Relaxed structures from a DFT study of Se on Te's site in As2Te3 (C2/m)

They can include metastable forms and reference structures, such as a clean host or a free molecule. Learned potentials proposed many of the starting structures, and made any amorphous part.

A periodic cell (As20SeTe29), relaxed in r2SCAN+rVV10:
50
Lattice="-0.8559 0 9.9521 7.3066 -10.0542 0.0239 7.3066 10.0542 0.0239" pbc="T T T"
Te 5.383 -6.045 0.354
Te 5.43 -2.024 0.367
Te 12.687 0.005 0.396
Te 5.43 2.022 0.365
Te 5.388 6.048 0.351
As 10.177 -4.04 1.415
As 2.907 -1.949 1.376
As 10.154 0 1.415
As 2.905 1.949 1.375
As 10.169 4.037 1.418
Te 7.473 -8.054 2.735
Te 7.481 -4.043 2.743
Te 7.472 4.046 2.738
Te 7.471 8.058 2.734
Te 7.458 -0.003 2.751
Te 3.677 -3.986 3.345
Te 3.684 3.989 3.347
Te 10.938 -2.016 3.388
Te 3.678 -0.001 3.403
Te 10.934 2.019 3.389
As 8.499 -6.064 4.212
As 8.472 -2.023 4.233
As 1.188 0.001 4.206
As 8.464 2.02 4.228
As 8.49 6.065 4.212
As 5.27 -6.038 5.768
As 5.256 -2.007 5.789
As 12.602 0.002 5.803
As 5.258 2.006 5.784
As 5.264 6.041 5.766
Te 10.09 -4.02 6.614
Te 2.778 -2.009 6.607
Te 10.116 0.003 6.583
Te 2.783 2.012 6.61
Te 10.094 4.024 6.615
Te 6.279 -4.028 7.245
Te 6.279 4.026 7.238
Te 6.294 -8.053 7.271
Te 6.268 0 7.281
Te 6.299 8.056 7.265
As 3.566 -4.03 8.559
As 10.883 -1.997 8.586
As 3.581 -0.002 8.622
As 10.876 2.001 8.586
As 3.571 4.026 8.557
Te 8.363 -6.067 9.617
Te 8.358 -2.023 9.62
Te 8.352 2.021 9.62
Te 8.36 6.07 9.62
Se 1.279 0.003 9.673

A periodic cell (As20SeTe29, charge +2), relaxed in r2SCAN+rVV10 with forces of up to 0.15 eV/Å left:
50
Lattice="-0.8559 0 9.9521 7.3066 -10.0542 0.0239 7.3066 10.0542 0.0239" pbc="T T T"
Te 5.288 -6.105 0.283
Te 12.583 0.064 0.323
Te 5.434 -2.1 0.381
Te 5.408 6.092 0.391
Te 5.559 2.028 0.466
As 10.06 3.968 1.348
As 10.061 0.052 1.361
As 10.217 -3.88 1.508
As 2.94 -2.153 1.456
As 3.143 2.014 1.745
Te 7.58 -8.044 2.818
Te 7.428 -4.083 2.801
Te 7.373 -0.031 2.792
Te 7.388 4.048 2.812
Te 7.424 8.07 2.79
Te 3.594 -3.963 3.292
Te 10.884 -2.069 3.344
Te 10.89 2.002 3.3
Te 3.712 -0.042 3.513
Te 3.744 4.034 3.54
As 8.492 -6.011 4.32
As 8.386 -2.015 4.267
As 1.17 -0.047 4.283
As 8.439 1.998 4.254
As 8.407 6.048 4.276
As 5.225 -6.016 5.68
As 12.497 -0.052 5.702
As 5.598 2.021 5.793
As 5.326 6.048 5.834
As 5.274 -2.023 5.859
Te 10.008 -0.078 6.491
Te 3.115 2.024 6.534
Te 10.036 4.065 6.467
Te 2.789 -1.959 6.643
Te 10.132 -4.096 6.673
Te 6.189 -8.078 7.097
Te 6.237 -4.089 7.284
Te 6.43 4.093 7.321
Te 6.237 8.115 7.289
Te 6.333 -0.064 7.398
As 10.838 2.009 8.52
As 3.544 -3.997 8.554
As 10.844 -2.042 8.585
As 3.644 0.204 8.577
As 3.678 3.949 8.561
Te 8.347 -6.641 9.395
Se 1.169 0.792 9.399
Te 8.314 -2.116 9.623
Te 8.291 1.996 9.561
Te 8.325 6.103 9.617

A periodic cell (As20SeTe29), relaxed in r2SCAN+rVV10 with forces of up to 0.10 eV/Å left:
50
Lattice="-0.8559 0 9.9521 7.3066 -10.0542 0.0239 7.3066 10.0542 0.0239" pbc="T T T"
Te 5.406 -5.995 0.362
Te 5.384 -1.982 0.4
Te 12.745 0.001 0.394
Te 5.385 1.985 0.4
Te 5.408 5.998 0.363
As 10.201 -4.045 1.445
As 2.835 -1.971 1.405
As 10.209 0 1.432
As 2.835 1.978 1.405
As 10.199 4.042 1.445
Te 7.422 -8.021 2.669
Te 7.492 -4 2.746
Te 7.425 8.024 2.675
Te 7.499 -0.001 2.751
Te 7.494 4.004 2.75
Se 3.413 0 3.297
Te 3.651 -3.977 3.385
Te 10.997 -2.029 3.417
Te 10.998 2.028 3.416
Te 3.649 3.979 3.387
As 1.178 0.003 4.104
As 8.465 -6.051 4.194
As 8.522 -2.001 4.24
As 8.524 1.999 4.24
As 8.47 6.051 4.2
As 5.293 -6.021 5.763
As 5.335 -1.994 5.772
As 12.588 0.004 5.779
As 5.343 1.995 5.773
As 5.303 6.026 5.767
Te 10.138 -4.046 6.628
Te 2.842 -1.984 6.555
Te 10.123 0 6.644
Te 2.85 1.991 6.553
Te 10.13 4.047 6.631
Te 6.315 -8.036 7.216
Te 6.317 8.043 7.218
Te 6.33 -4.018 7.259
Te 6.331 -0.001 7.301
Te 6.337 4.017 7.263
As 3.596 -3.987 8.56
As 10.931 -2.021 8.604
As 3.611 0.001 8.551
As 10.931 2.022 8.607
As 3.602 3.992 8.558
Te 8.378 -6.046 9.623
Te 1.065 0.001 9.565
Te 8.376 6.046 9.63
Te 8.403 -2.02 9.65
Te 8.402 2.019 9.651

A periodic cell (As20SeTe29, charge -2), relaxed in r2SCAN+rVV10 with forces of up to 0.11 eV/Å left:
50
Lattice="-0.8559 0 9.9521 7.3066 -10.0542 0.0239 7.3066 10.0542 0.0239" pbc="T T T"
Te 5.452 -5.927 0.339
Te 12.857 0.001 0.263
Te 5.454 5.93 0.338
Te 5.427 -1.951 0.392
Te 5.424 1.957 0.393
As 10.227 -4.105 1.29
As 10.223 4.106 1.29
As 10.403 -0.002 1.427
As 2.947 -1.773 1.61
As 2.944 1.777 1.605
Te 7.404 -7.991 2.717
Te 7.409 7.996 2.719
Te 7.612 -3.96 2.9
Te 7.742 -0.001 2.919
Te 7.613 3.961 2.901
Se 3.538 0.004 3.226
Te 3.738 -3.923 3.44
Te 11.298 -2.031 3.417
Te 11.296 2.033 3.421
Te 3.736 3.922 3.44
As 8.55 -6.06 4.256
As 8.553 6.061 4.259
As 8.831 -1.996 4.361
As 0.241 0.004 4.371
As 8.829 1.995 4.362
As 12.408 0.003 5.273
As 5.215 -5.973 5.673
As 5.139 -2.007 5.709
As 5.138 2.007 5.708
As 5.221 5.977 5.676
Te 10.077 -4.046 6.609
Te 2.683 -1.967 6.64
Te 2.682 1.971 6.642
Te 10.072 4.048 6.61
Te 9.729 0 6.882
Te 6.209 -8.069 6.981
Te 6.213 8.074 6.982
Te 6.263 -3.943 7.18
Te 6.119 0.001 7.228
Te 6.265 3.943 7.179
As 10.954 -1.944 8.42
As 10.948 1.946 8.42
As 3.548 0 8.531
As 3.631 -3.91 8.641
As 3.63 3.912 8.639
Te 8.382 -6.033 9.645
Te 8.382 6.035 9.648
Te 8.499 -2.004 9.704
Te 1.026 -0.002 9.662
Te 8.495 2.002 9.705

A periodic cell (As20SeTe29, charge -1, atomic moments summing to 0.6 μB), relaxed in r2SCAN+rVV10:
50
Lattice="-0.8559 0 9.9521 7.3066 -10.0542 0.0239 7.3066 10.0542 0.0239" pbc="T T T"
Te 5.421 -5.95 0.316
Te 12.795 0 0.293
Te 5.422 5.953 0.322
Te 5.376 -1.964 0.405
Te 5.376 1.97 0.406
As 10.224 -4.087 1.338
As 10.224 4.087 1.342
As 10.325 -0.001 1.456
As 2.868 -1.82 1.581
As 2.865 1.825 1.576
Te 7.364 -8.015 2.719
Te 7.371 8.016 2.729
Te 7.542 -3.993 2.803
Te 7.647 -0.001 2.827
Te 7.547 3.995 2.812
Se 3.413 0.004 3.25
Te 3.676 -3.933 3.41
Te 11.141 -2.032 3.398
Te 11.144 2.031 3.405
Te 3.665 3.937 3.408
As 8.492 -6.037 4.242
As 8.676 -2.017 4.282
As 0.598 0.003 4.314
As 8.679 2.013 4.286
As 8.503 6.035 4.25
As 12.672 0.006 5.545
As 5.252 -5.96 5.704
As 5.264 5.966 5.708
As 5.301 -1.973 5.778
As 5.304 1.976 5.78
Te 10.106 -4.057 6.587
Te 2.805 -1.963 6.577
Te 2.809 1.969 6.577
Te 10.095 4.057 6.589
Te 10.042 0 6.679
Te 6.298 -8.026 7.085
Te 6.301 8.033 7.088
Te 6.311 -3.986 7.242
Te 6.317 3.987 7.245
Te 6.287 0 7.327
As 10.917 -1.978 8.482
As 10.913 1.979 8.484
As 3.571 -3.933 8.607
As 3.548 0.001 8.582
As 3.573 3.935 8.607
Te 8.362 -6.033 9.622
Te 1.025 -0.001 9.601
Te 8.362 6.03 9.628
Te 8.447 -2.002 9.673
Te 8.445 2.004 9.675

A periodic cell (As20SeTe29), relaxed in r2SCAN+rVV10 with forces of up to 0.15 eV/Å left:
50
Lattice="-0.8559 0 9.9521 7.3066 -10.0542 0.0239 7.3066 10.0542 0.0239" pbc="T T T"
Te 5.414 -6.028 0.368
Te 5.422 -2.015 0.354
Te 12.7 0 0.409
Te 5.42 2.008 0.353
Te 5.416 6.028 0.369
As 10.193 -4.007 1.419
As 2.897 -2.018 1.387
As 10.168 0.001 1.429
As 2.897 2.015 1.391
As 10.192 4.004 1.419
Te 7.481 -8.044 2.727
Te 7.482 -4.026 2.75
Te 7.47 -0.003 2.74
Te 7.478 4.026 2.75
Te 7.482 8.04 2.727
Te 3.678 -4.031 3.397
Te 10.956 -2.008 3.421
Te 3.674 -0.005 3.385
Te 10.96 2.002 3.421
Te 3.679 4.026 3.401
As 8.49 -6.043 4.222
As 8.482 -2.014 4.24
As 1.192 -0.003 4.181
As 8.484 2.01 4.237
As 8.491 6.037 4.222
As 5.28 -6.006 5.778
As 5.234 -1.901 5.766
As 12.582 -0.003 5.814
As 5.228 1.904 5.76
As 5.279 6.005 5.777
Te 10.113 -4.026 6.624
Te 2.761 -2.013 6.603
Te 10.112 -0.004 6.642
Te 2.759 2.012 6.608
Te 10.113 4.025 6.623
Se 6.103 0.001 7.139
Te 6.27 -3.955 7.229
Te 6.27 3.95 7.225
Te 6.276 -8.028 7.263
Te 6.281 8.022 7.261
As 3.559 -0.001 8.529
As 3.608 -4.013 8.567
As 10.899 -2.008 8.601
As 10.897 2.006 8.601
As 3.607 4.015 8.571
Te 8.384 -6.037 9.637
Te 8.361 -1.995 9.624
Te 1.054 0 9.614
Te 8.359 1.987 9.619
Te 8.387 6.031 9.638

A periodic cell (As20SeTe29, charge +2), relaxed in r2SCAN+rVV10 with forces of up to 0.17 eV/Å left:
50
Lattice="-0.8559 0 9.9521 7.3066 -10.0542 0.0239 7.3066 10.0542 0.0239" pbc="T T T"
Te 5.408 6.044 0.346
Te 5.39 -6.047 0.362
Te 5.457 -2.025 0.384
Te 12.571 0.014 0.415
Te 5.468 2.02 0.378
As 10.156 -3.937 1.334
As 2.924 -2.057 1.418
As 2.941 2.02 1.417
As 10.149 3.973 1.377
As 10.143 0.022 1.453
Te 7.537 -8.037 2.703
Te 7.529 8.041 2.678
Te 7.551 4.027 2.939
Te 7.59 -4.059 2.955
Te 3.719 -4.059 3.406
Te 11.101 -2.008 3.361
Te 3.641 -0.011 3.426
Te 11.065 2.014 3.377
Te 3.771 4.054 3.451
Te 7.213 -0.017 3.716
As 1.133 -0.009 4.197
As 8.537 -6.121 4.303
As 8.516 6.106 4.267
As 8.827 -2.261 4.581
As 8.791 2.265 4.599
As 4.851 2.258 5.323
As 5.003 -2.203 5.43
As 5.214 -6.089 5.732
As 5.211 6.113 5.719
As 12.581 0.006 5.798
Se 6.462 -0.102 6.195
Te 10.014 -4.057 6.618
Te 10.097 -0.008 6.616
Te 10.006 4.064 6.611
Te 2.709 -2.007 6.651
Te 2.635 2.012 6.662
Te 6.172 3.998 6.987
Te 6.207 -4.023 7.069
Te 6.202 -8.032 7.308
Te 6.218 8.049 7.305
As 3.638 0.001 8.531
As 3.647 -3.956 8.63
As 10.867 -2.025 8.573
As 10.841 2.043 8.577
As 3.645 3.96 8.616
Te 8.319 -2.023 9.62
Te 1.221 0.007 9.584
Te 8.304 2.025 9.623
Te 8.391 6.038 9.646
Te 8.399 -6.046 9.657

A periodic cell (As20SeTe29, charge -2), relaxed in r2SCAN+rVV10:
50
Lattice="-0.8559 0 9.9521 7.3066 -10.0542 0.0239 7.3066 10.0542 0.0239" pbc="T T T"
Te 5.375 -6.045 0.41
Te 5.431 -2.009 0.422
Te 12.67 0.002 0.43
Te 5.43 2.018 0.425
Te 5.375 6.049 0.408
As 10.115 -4.016 1.389
As 2.89 -2.035 1.42
As 10.133 0 1.443
As 2.888 2.042 1.423
As 10.116 4.018 1.39
Te 7.405 -8.054 2.683
Te 7.409 8.048 2.687
Te 7.372 -4.015 2.751
Te 7.407 -0.001 2.761
Te 7.37 4.013 2.759
Te 3.569 -4.03 3.413
Te 10.88 -2.015 3.415
Te 3.599 0.004 3.396
Te 10.882 2.015 3.415
Te 3.562 4.031 3.412
As 1.099 0.003 4.128
As 8.357 -6.051 4.17
As 8.403 -2.02 4.208
As 8.404 2.027 4.212
As 8.366 6.056 4.173
As 5.426 -6.039 5.866
As 5.441 -1.904 5.869
As 12.674 -0.006 5.859
As 5.439 1.893 5.87
As 5.437 6.033 5.873
Te 10.229 -4.039 6.592
Te 2.939 -1.99 6.6
Te 10.183 -0.001 6.614
Te 2.938 1.99 6.601
Te 10.223 4.043 6.592
Se 6.26 0.006 7.212
Te 6.372 -8.065 7.305
Te 6.402 -3.983 7.284
Te 6.405 3.984 7.287
Te 6.374 8.071 7.316
As 3.668 -4.017 8.591
As 10.91 -2.01 8.599
As 3.592 0.001 8.6
As 10.91 2.007 8.6
As 3.67 4.014 8.588
Te 8.399 -6.049 9.595
Te 8.349 -1.997 9.595
Te 1.101 0.002 9.585
Te 8.35 1.991 9.595
Te 8.398 6.047 9.598

A periodic cell (As40SeTe59), relaxed in r2SCAN+rVV10:
100
Lattice="-14.6132 0 -0.0479 -6.4507 10.0542 -9.9761 -6.4507 -10.0542 -9.9761" pbc="T T T"
Te -14.802 0.002 -19.626
As -17.335 0.003 -18.547
Te -12.638 -2.014 -17.082
Te -19.949 0.002 -17.09
Te -12.643 2.019 -17.08
Te -16.423 -2.027 -16.621
Te -23.733 -0.001 -16.633
Te -16.425 2.028 -16.619
As -11.548 -4.015 -15.561
As -18.865 -2.017 -15.59
As -11.566 0.003 -15.571
As -18.867 2.024 -15.59
As -11.549 4.02 -15.56
As -22.42 -2.003 -14.372
As -15.097 -0.002 -14.38
As -22.423 1.993 -14.375
As -15.059 4.009 -14.354
As -15.056 -4.014 -14.349
Te -17.515 -4.03 -13.372
Te -17.545 -0.002 -13.371
Te -17.516 4.029 -13.37
Te -10.226 -6.033 -13.336
Te -10.26 -2.014 -13.329
Te -10.261 2.013 -13.329
Te -10.228 6.032 -13.336
Te -21.318 -4.015 -12.881
Te -21.319 4.008 -12.887
Te -13.993 -6.035 -12.842
Te -14.002 -1.991 -12.846
Te -21.351 -0.003 -12.84
Te -14.002 1.987 -12.85
Te -13.994 6.03 -12.845
As -9.319 -8.044 -11.386
As -16.619 -6.035 -11.411
As -9.336 -4.023 -11.4
As -16.624 -2.013 -11.413
As -16.624 2.01 -11.415
As -9.334 4.019 -11.401
As -16.62 6.031 -11.411
As -9.318 8.041 -11.388
As -9.372 -0.003 -11.325
Te -11.855 -8.048 -10.314
Te -19.154 -6.029 -10.337
Te -11.86 -3.996 -10.321
Te -19.15 -2.01 -10.33
Te -19.151 2.007 -10.331
Te -11.859 3.993 -10.322
Te -19.154 6.026 -10.337
Te -11.854 8.046 -10.316
Se -11.66 -0.006 -10.216
Te -15.653 -8.041 -9.673
Te -8.359 -6.022 -9.659
Te -15.652 -4.012 -9.682
Te -15.625 0.002 -9.698
Te -15.652 4.016 -9.682
Te -8.357 6.027 -9.661
Te -15.651 8.045 -9.673
Te -8.341 -2.012 -9.648
Te -8.343 2.017 -9.65
As -18.19 -8.042 -8.599
As -10.896 -6.018 -8.588
As -18.188 -4.021 -8.594
As -10.869 -1.963 -8.588
As -18.169 0.004 -8.601
As -10.866 1.98 -8.579
As -18.188 4.026 -8.594
As -10.895 6.028 -8.59
As -18.189 8.046 -8.6
Te -13.504 -6.02 -7.131
Te -6.18 -4.017 -7.099
Te -13.504 -1.987 -7.128
Te -6.17 0.001 -7.115
Te -13.504 1.995 -7.126
Te -6.18 4.022 -7.103
Te -13.502 6.026 -7.133
Te -17.27 -6.034 -6.66
Te -9.977 -3.99 -6.67
Te -17.263 -2.012 -6.656
Te -17.264 2.013 -6.658
Te -9.977 3.992 -6.673
Te -17.268 6.034 -6.661
Te -9.953 0.001 -6.619
As -12.42 -3.997 -5.634
As -5.097 -2.005 -5.593
As -12.409 0.005 -5.607
As -5.099 2.011 -5.596
As -12.421 4.008 -5.632
As -15.942 -4.029 -4.421
As -8.63 -2.018 -4.394
As -15.941 -0.003 -4.42
As -8.629 2.013 -4.391
As -15.938 4.023 -4.418
Te -11.077 -2.012 -3.381
Te -3.775 0 -3.362
Te -11.078 2.012 -3.382
Te -14.864 -2.015 -2.904
Te -7.551 -0.002 -2.885
Te -14.863 2.011 -2.904
As -10.171 -0.003 -1.437
Te -12.705 -0.002 -0.366

A periodic cell (As20SeTe29, charge +2), relaxed in HSE06 with forces of up to 0.11 eV/Å left:
50
Lattice="-0.8559 0 9.9521 7.3066 -10.0542 0.0239 7.3066 10.0542 0.0239" pbc="T T T"
Te 5.264 -6.107 0.245
Te 12.562 0.06 0.286
Te 5.413 -2.136 0.368
Te 5.385 6.117 0.371
Te 5.533 2.033 0.457
As 10.081 3.961 1.335
As 10.084 0.067 1.353
As 10.238 -3.849 1.504
As 2.964 -2.191 1.463
As 3.166 2.01 1.773
Te 7.587 -8.045 2.809
Te 7.445 -4.059 2.806
Te 7.406 -0.02 2.796
Te 7.423 4.037 2.81
Te 7.445 8.052 2.809
Te 3.594 -3.977 3.299
Te 10.901 1.992 3.289
Te 10.883 -2.069 3.352
Te 3.705 -0.036 3.512
Te 3.729 4.014 3.546
As 8.47 2.002 4.235
As 8.492 -6.015 4.299
As 8.396 -2.008 4.261
As 1.182 -0.04 4.267
As 8.419 6.034 4.27
As 5.19 -6.002 5.696
As 12.463 -0.067 5.709
As 5.609 2.017 5.832
As 5.313 6.027 5.843
As 5.26 -1.999 5.869
Te 10.003 -0.099 6.501
Te 10.025 4.074 6.482
Te 2.79 -1.947 6.642
Te 3.135 2.026 6.556
Te 10.136 -4.115 6.672
Te 6.151 -8.075 7.103
Te 6.206 -4.074 7.286
Te 6.412 4.083 7.339
Te 6.207 8.095 7.284
Te 6.297 -0.047 7.415
As 3.536 -3.987 8.535
As 10.823 2.007 8.511
As 10.834 -2.045 8.567
As 3.62 0.236 8.584
As 3.67 3.95 8.56
Te 8.389 -6.653 9.382
Se 1.197 0.829 9.368
Te 8.338 -2.112 9.642
Te 8.301 2.003 9.592
Te 8.347 6.091 9.637

A periodic cell (As20SeTe29), relaxed in HSE06:
50
Lattice="-0.8559 0 9.9521 7.3066 -10.0542 0.0239 7.3066 10.0542 0.0239" pbc="T T T"
Te 5.364 -6.037 0.337
Te 5.405 -2.023 0.344
Te 5.406 2.024 0.341
Te 5.37 6.042 0.335
Te 12.651 0.002 0.377
As 10.192 -4.03 1.416
As 2.925 -1.965 1.381
As 10.165 0 1.419
As 2.925 1.962 1.379
As 10.186 4.028 1.417
Te 7.499 -8.052 2.74
Te 7.499 -4.05 2.733
Te 7.475 -0.001 2.741
Te 7.493 4.051 2.731
Te 7.496 8.056 2.738
Te 3.673 -3.99 3.326
Te 3.681 3.991 3.327
Te 10.938 -2.02 3.381
Te 3.662 0 3.395
Te 10.932 2.023 3.382
As 8.519 -6.062 4.195
As 8.481 -2.025 4.199
As 1.194 0 4.194
As 8.475 2.022 4.197
As 8.511 6.064 4.192
As 5.26 -6.031 5.783
As 5.246 -2.011 5.808
As 12.591 0.003 5.82
As 5.246 2.011 5.806
As 5.257 6.034 5.778
Te 10.102 -4.022 6.624
Te 2.786 -2.015 6.608
Te 10.121 0.003 6.591
Te 2.786 2.018 6.609
Te 10.104 4.025 6.624
Te 6.263 -8.041 7.271
Te 6.259 -4.028 7.258
Te 6.244 0 7.282
Te 6.258 4.029 7.252
Te 6.262 8.043 7.267
As 3.549 -4.032 8.552
As 10.864 -2.006 8.593
As 3.562 -0.001 8.626
As 10.861 2.007 8.593
As 3.552 4.029 8.55
Te 8.387 -6.055 9.641
Te 8.375 -2.015 9.647
Te 8.371 2.015 9.646
Te 8.383 6.055 9.641
Se 1.318 0.001 9.708

A periodic cell (As20SeTe29, charge +2), relaxed in DD-RSH-CAM:
50
Lattice="-0.8559 0 9.9521 7.3066 -10.0542 0.0239 7.3066 10.0542 0.0239" pbc="T T T"
Te 5.274 -6.106 0.258
Te 12.57 0.059 0.298
Te 5.428 -2.123 0.372
Te 5.402 6.112 0.379
Te 5.544 2.032 0.46
As 10.065 3.972 1.346
As 10.065 0.052 1.36
As 10.227 -3.874 1.516
As 2.952 -2.167 1.474
As 3.144 2.013 1.76
Te 7.585 -8.043 2.811
Te 7.447 -4.06 2.793
Te 7.4 -0.02 2.792
Te 7.418 4.038 2.807
Te 7.447 8.053 2.793
Te 3.605 -3.979 3.304
Te 10.912 1.995 3.292
Te 10.891 -2.064 3.354
Te 3.712 -0.041 3.521
Te 3.738 4.024 3.552
As 8.486 -6.008 4.313
As 8.393 -2.003 4.274
As 1.174 -0.047 4.278
As 8.47 2.001 4.25
As 8.416 6.033 4.282
As 5.196 -6.003 5.678
As 12.468 -0.066 5.694
As 5.615 2.019 5.824
As 5.314 6.033 5.829
As 5.262 -2.005 5.855
Te 9.992 -0.094 6.487
Te 3.13 2.024 6.541
Te 10.014 4.074 6.47
Te 2.779 -1.948 6.64
Te 10.122 -4.109 6.667
Te 6.161 -8.075 7.102
Te 6.214 -4.076 7.289
Te 6.418 4.089 7.345
Te 6.215 8.098 7.289
Te 6.307 -0.057 7.415
As 3.545 -3.994 8.539
As 10.823 2.005 8.51
As 10.844 -2.044 8.57
As 3.638 0.217 8.579
As 3.688 3.951 8.554
Te 8.378 -6.649 9.38
Se 1.194 0.819 9.372
Te 8.325 -2.123 9.638
Te 8.284 2.003 9.585
Te 8.334 6.103 9.631

A periodic cell (As20SeTe29), relaxed in DD-RSH-CAM:
50
Lattice="-0.8559 0 9.9521 7.3066 -10.0542 0.0239 7.3066 10.0542 0.0239" pbc="T T T"
Te 5.376 -6.037 0.346
Te 5.419 2.025 0.349
Te 5.382 6.041 0.344
Te 5.418 -2.024 0.351
Te 12.662 0.002 0.388
As 10.178 -4.03 1.42
As 2.912 -1.962 1.381
As 10.151 0 1.423
As 2.912 1.96 1.379
As 10.172 4.029 1.421
Te 7.496 -8.053 2.736
Te 7.494 -4.052 2.731
Te 7.47 -0.001 2.74
Te 7.489 4.052 2.729
Te 7.493 8.057 2.733
Te 3.685 -3.991 3.335
Te 3.692 3.992 3.335
Te 10.946 -2.019 3.388
Te 3.673 0 3.402
Te 10.94 2.022 3.39
As 8.518 -6.065 4.21
As 8.479 -2.026 4.215
As 1.192 0 4.208
As 8.472 2.022 4.213
As 8.509 6.066 4.207
As 5.26 -6.031 5.766
As 5.246 -2.011 5.793
As 12.598 0.003 5.808
As 5.246 2.012 5.791
As 5.257 6.034 5.761
Te 10.091 -4.021 6.617
Te 2.775 -2.014 6.601
Te 10.114 0.003 6.583
Te 2.775 2.017 6.602
Te 10.093 4.024 6.617
Te 6.268 -8.04 7.275
Te 6.262 -4.028 7.259
Te 6.247 -0.001 7.282
Te 6.262 4.029 7.254
Te 6.268 8.041 7.27
As 3.566 4.029 8.549
As 3.563 -4.031 8.551
As 10.876 -2.006 8.59
As 3.575 -0.001 8.62
As 10.873 2.008 8.591
Te 8.375 -6.057 9.632
Te 8.362 -2.016 9.638
Te 8.358 2.016 9.637
Te 8.37 6.057 9.632
Se 1.313 0.001 9.703
